We ran WC on Ga3P2As in P3m1 and found that its calculated E_g^dir is 1.057 eV.
We ran HSE06 hybrid DFT on an atomically thin sheet of BiI3 in P-31m (1 ML) and found that its calculated E_g^dir is 3.506 eV. Measurements on bulk BiI3 (R-3) find a smallest direct gap of 1.96 eV (single crystal, spectroscopic ellipsometry).
We ran DFT (PBE) on the (110) surface of Si in Ia-3 (4.7 Å film, hydrogen-capped) and found that its calculated E_g^dir is 2.149 eV. When bulk Si (Ia-3) is measured, the band gap is 0.03 eV (far-infrared transmission).
We ran HSE06 hybrid DFT on the Ge2N2O(010) surface in Cmc2_1 (film thickness 11.7 Å) and found that its calculated E_g^dir is 3.043 eV.